| formula | space group | system | experiment | functional | remark | result |
|---|---|---|---|---|---|---|
| NaTiNBr | R3m | -1.5% biaxial strain in the (0001) plane | - | MACE-MPA-0 (machine-learned potential) | - | average volume per atom 16.3 Å³ per atom |
| rock-salt cerium monotelluride | - | -1.5% biaxial strain in the (001) plane | unstrained CeTe (NaCl structure, Fm-3m): ordered moment 0.2 μB (for Ce) | GGA-PBEsol | - | near-Fermi-level density of states (DOS, window half-width ≈ 0.2 eV) 3.588 states/eV per atom; mean carrier speed at the Fermi energy 1.042 10⁵ m/s; degree of spin polarisation around E$_F$ 69.96 %; highest spin magnetic moment among all atomic sites 0.690 Bohr magnetons; strain energy 7.571 meV atom⁻¹; mean in-plane normal stress in the tension-positive convention -2.904 GPa |
| AlGa$_2$InO$_6$ | P$\bar{3}$m1 | +1% biaxial strain in the (0001) plane, other dimensions held | - | GGA-PBEsol | doubtful | hole effective mass (harmonic mean over directions) 1.869 m_e |
| Al$_3$C$_5$Hf$_3$ | P6$_3$/mmc | - | - | r2SCAN meta-GGA | - | average volume per atom 11.8 Å³ per atom |
| wurtzite GaAs | P63mc | - | GaAs (phase not stated): band gap 1.43 eV (low-temperature grown) | HSE06 hybrid DFT | - | calculated bandgap 1.41 eV |
| Li$_4$OS | P$\bar{4}$3m | - | - | PBE0@PBE | - | calculated E$_g$^dir 4.699 eV |
| CN$_3$Nb$_4$ | Cmmm | +1.12% shear strain between [001] and [010] | - | GGA-PBE | - | calculated bandgap 0.00 eV |
| Al$_2$Sn | Immm | at 2 GPa | - | GGA-PBE | - | first-shell Sn bond distance (max.) 3.183 Å; volume change -3.289 % |
| O$_6$Pb$_2$SnZr | R3m | - | - | GGA-PBEsol | - | calculated bandgap 2.91 eV |
| ordered Hf$_{0.75}$Ti$_{0.25}$N | Pm$\bar{3}$m | - | - | GGA-PBE | - | ν$_H$ 0.245; v$_L$ (polycrystal) 6.428 km s⁻¹; polycrystalline transverse sound velocity 3.735 km s⁻¹; elastic-constant Debye temperature T$_D$ 552.7 K |
| N$_2$TaTi | P$\bar{6}$m2 | - | - | PET-OMAD-S (machine-learned potential) | - | bulk modulus B 278 GPa |
| AuITe$_2$ | Pmma | -3% biaxial strain in the (010) plane | unstrained AuITe2 (Pmma): volume 30.24 Å³/atom (diffraction) | GGA-PBEsol | - | average volume per atom 28.6 Å³ per atom |
| SnSi7 | P-43m | - | - | GFN1-xTB (tight binding) | - | empirical Vickers hardness estimate 5.946 GPa; v$_L$ (polycrystal) 6.950 km s⁻¹; polycrystalline transverse sound velocity 3.717 km s⁻¹; elastic-constant Debye temperature T$_D$ 434.9 K |
| CsF$_3$Hf | Pm$\bar{3}$m | - | - | GGA-PBEsol | - | crystallographic density D$_x$ 7.263 g/cm3; average nearest-neighbor distance 2.373 Å; cell parameter a 4.383 Å; mean bond length between the Hf site and its 6 nearest neighbours 2.192 Å |
| HgZnSe2 | P3m1 | +1.6% biaxial strain in the (10-10) plane | - | DFT-LDA | - | average volume per atom 25.2 Å³ per atom |
| AlCdScTe$_4$ | I$\bar{4}$ | - | - | r2SCAN meta-GGA | - | crystallographic density D$_x$ 4.711 g/cm3; average nearest-neighbor distance 2.690 Å; cell parameter a 6.236 Å; c-axis length 12.59 Å; mean bond length between the Sc site and its 4 nearest neighbours 2.806 Å |
| Co7SnO12 | R-3 | - | - | r2SCAN meta-GGA | - | magnetic moment per atom 0.25 μB/atom |
| Co$_3$Ni | P2/m | +1.5% uniaxial strain along [001], other dimensions held | - | EAM (force field) | - | strain energy 2.766 meV atom⁻¹; uniaxial stress (tension positive) 4.953 GPa |
| delafossite CuO$_2$Rh | R$\bar{3}$m | +3% biaxial strain in the (0001) plane | - | GGA-PBEsol | - | strain energy 12.78 meV atom⁻¹; mean in-plane normal stress in the tension-positive convention 6.073 GPa |
| GeSi$_5$ | C2/m | on the lattice of SnSi5 | - | GGA-PBEsol | - | average nearest-neighbor distance 2.419 Å; mean bond length between the Ge site and its 4 nearest neighbours 2.460 Å |
| CdSeSnTe | Pm | - | - | rev-vdW-DF2 | - | average volume per atom 28.0 Å³ per atom |
| Ga$_3$Zr | I4/mmm | on the lattice of TiGa3 | - | DFT-LDA | - | calculated bandgap 0.00 eV |
| LaO$_6$ScY$_2$ | R3 | - | - | HSE06 hybrid DFT | - | calculated E$_g$^dir 6.049 eV |
| ScLuAl2O6 | P-3m1 | on the lattice of YLuAl2O6 | - | GGA-PBE | - | average nearest-neighbor distance 1.956 Å; mean bond length between the Sc site and its 6 nearest neighbours 2.200 Å |